Computed values

When P₄S₃ (phosphorus sesquisulfide) in Pnma, no. 62 is calculated with r2SCAN+D4, the net magnetization is 0.00 μ_B/atom.
When Bi₂Mn₄Se₇ in R3m, no. 160 is calculated with r2SCAN+rVV10, the crystallographic density Dx is 6.56 g/cm3, the decomposition energy ΔEd (compound minus competing phases) is 26 meV/atom and the energy of cohesion is 3.63 eV/atom.
We ran r²SCAN on ScCoAs in Pnma, no. 62 (nonmagnetic calculation) and found that its crystallographic density Dx is 6.68 g/cm3, its energy of cohesion is 4.76 eV/atom and its DOS at the Fermi level is 0.87 per eV per atom.
When NaBaBi in P-62m, no. 189 is calculated with r2SCAN+rVV10, the formation energy from the elements is -0.97 eV/atom.
When CoReO₄ in Cmmm, no. 65 is calculated with r2SCAN+U+rVV10, the crystallographic density Dx is 8.08 g/cm3.
When CsAcCdTe₃ in Cmcm, no. 63 (compare: mixture) is calculated with BEEF-vdW, the E_f (BEEF-vdW) is -1.196 eV/atom, the BEEF-vdW ensemble standard deviation of the formation energy is 0.094 eV/atom, the ensemble uncertainty of the reaction energy for formation from the competing phases is 20 meV/atom and the ensemble probability of stability against decomposition into its competing phases is 80 %.
We ran r²SCAN on CrNi3B4 in Pmm2 and found that its formation energy from the elements is -0.27 eV/atom.
We ran r2SCAN+rVV10 on VF₃ (vanadium(III) fluoride) in R-3c, no. 167 and found that its crystallographic density Dx is 3.74 g/cm3, its decomposition energy ΔEd (compound minus competing phases) is -128 meV/atom and its energy of cohesion is 5.20 eV/atom. In the lab, it shows a density of 3.363 g/cm³ (hexagonal) and a cohesive energy of 5.09 eV per atom (heats of formation).
When Li₂GeO₃ (lithium metagermanate) in C2/c, no. 15 is calculated with LDA, the average volume per atom is 8.1 Å³/atom. In experiments on Li2GeO3 (Cmc21), the volume is 10.66 Å³/atom (diffraction).
When MgIn₂F₄ in I4/mmm, no. 139 is calculated with HSE, the computed lowest direct bandgap is 3.43 eV.
When AlSCl in P3m1, no. 156 is calculated with rev-vdW-DF2, the crystallographic density Dx is 2.24 g/cm3 and the decomposition energy ΔEd (compound minus competing phases) is 24 meV/atom. In experiments on AlSCl (orthorhombic), the density is 1.87 g/cm³.
We ran r²SCAN on Li₃AuO₂ in Ibam, no. 72 and found that its crystallographic density Dx is 6.57 g/cm3, its decomposition energy ΔEd (compound minus competing phases) is 112 meV/atom and its energy of cohesion is 3.78 eV/atom.
We ran GGA-PBE on CoMo3N4 in P-3m1 and found that its formation energy from the elements is -0.27 eV/atom.
We ran r2SCAN+rVV10 on EuS₂O₃ in C2/m, no. 12 and found that its crystallographic density Dx is 4.41 g/cm3, its decomposition energy ΔEd (compound minus competing phases) is 138 meV/atom and its energy of cohesion is 4.74 eV/atom.
We ran r²SCAN on Li3Mn2Sn2 in Cmmm and found that its formation energy from the elements is 0.25 eV/atom.
We ran r²SCAN on TlBiSe2 in R-3m and found that its computed Eg is 0.47 eV.
We ran r2SCAN+U on Fe₂VO₄ (vanadium ferrite) in R3m, no. 160 and found that its net magnetization is 0.71 μ_B/atom. Experimentally, Fe2VO4 (spinel, Fd-3m) has a saturation moment per atom of 0.103 μB (4.2 K).
We ran r²SCAN on HfTiO₄ (hafnium titanate) in C2/m, no. 12 and found that its crystallographic density Dx is 6.34 g/cm3 and its energy of cohesion is 7.27 eV/atom. When HfTiO4 (Pbcn) is measured, the density is 7.21 g/cm³.
We ran r²SCAN on Eu4Be3Ge3F2 in R3m (remark: the magnetic order is undecided) and found that its net magnetization is 2.34 μ_B/atom.
When TaPt₂ in I4/mmm, no. 139 is calculated with r2SCAN, harmonic, the lowest Γ-point optical phonon frequency (r2SCAN, negative if imaginary) is 110 cm^-1, the ω_max(Γ) (r2SCAN, no LO-TO splitting) is 180 cm^-1, the lowest wavenumber of the cell-doubling phonons calculated with r2SCAN (negative if imaginary) is -33 cm^-1, the largest imaginary phonon frequency (r2SCAN, given as negative, 0 if none) is -33 cm^-1 and the highest lattice vibrational frequency from the r2SCAN meta-GGA is 190 cm^-1.
When CaNi(CO₃)₂ in R-3, no. 148 is calculated with r2SCAN+U, the average volume per atom is 10.5 Å³/atom.
We ran r²SCAN on CsFeGeO₄ in C2, no. 5 and found that its computed lowest direct bandgap is 2.89 eV.
We ran GGA-PBE on Cs₂CrI₂Cl₂ in Cmce, no. 64 and found that its formation energy from the elements is -1.34 eV/atom.
We ran r²SCAN on Ba₂PaTiO₆ in Fm-3m, no. 225 and found that its crystallographic density Dx is 7.14 g/cm3, its decomposition energy ΔEd (compound minus competing phases) is 0 meV/atom and its energy of cohesion is 6.68 eV/atom.
We ran r²SCAN on the (111) surface of NbTc in Pm-3m and found that its surface energy γ is 3.20 J/m².
We ran GGA-PBE on Nb₉C₈S₂ in P-3m1, no. 164 and found that its formation energy from the elements is -0.63 eV/atom.
When MnAlI₅ in C2/c, no. 15 is calculated with r2SCAN+U+rVV10, the average volume per atom is 40.1 Å³/atom.
When LaOs2Si2B in P4/mmm is calculated with r²SCAN, the formation energy from the elements is -0.56 eV/atom.
We ran r²SCAN on Pb₂Th₅O₁₂ in C2/m, no. 12 and found that its crystallographic density Dx is 9.43 g/cm3, its decomposition energy ΔEd (compound minus competing phases) is 52 meV/atom and its energy of cohesion is 7.18 eV/atom.
When FeH(OH)F₂·H₂O in C2/m, no. 12 is calculated with r2SCAN+rVV10, the formation energy from the elements is -1.47 eV/atom.
We ran HSE on AlF₃ (aluminium fluoride) in P6₃22, no. 182 and found that its average volume per atom is 9.8 Å³/atom. When AlF3 (R-3c) is measured, the volume is 10.92 Å³/atom (diffraction).
We ran r²SCAN on Mn5Co4B3 in Amm2 and found that its crystallographic density Dx is 7.30 g/cm3, its energy of cohesion is 4.74 eV/atom and its DOS at the Fermi level is 0.33 per eV per atom.